First-principles data

[r2SCAN] AsN3Sc4 in Cm, #8 (remark: doubtful): hole mass (harmonic mean over directions) = 1.072 m_e
[PW91] Ge6SiSn3 in R3m, #160: calculated band gap = 0.00 eV
[revPBE] carbon, two-dimensional (2D) nanosheet, -2% in-plane uniaxial strain perpendicular to the shortest lattice vector: lowest optical phonon at the zone centre (negative if imaginary) = 859.6 cm⁻¹
[PET-OMat-S (machine-learned potential)] N4Ta3V3 in P4mm, #99: elastic constant C44 = 39.85 GPa, Poisson's ratio (Hill average) = 0.354, longitudinal speed of sound in a polycrystal = 6.110 km/s, transverse speed of sound in a polycrystal = 2.905 km/s, elastic Debye temperature = 435.7 K
[rVV10] HgS2Sn in Pm, #6: volume = 23.6 Å³ per atom
[PBEsol] potassium fluorogermanate in P-3m1, #164, -0.75% [0001] uniaxial strain (remark: without LO-TO splitting): top optical phonon = 583 cm⁻¹ [expt.: unstrained K2GeF6 (P-3m1): highest zone-centre phonon 630 cm⁻¹ (powder, Raman)]
[rSCAN] TiHfCN in R3m: density of states within about 0.2 eV of the Fermi level = 0.297 states/eV per atom, mean Fermi velocity = 6.693 10⁵ m/s
[PBEsol] CrHfN3Zr in P3m1, #156: energy of formation = -1.49 eV per atom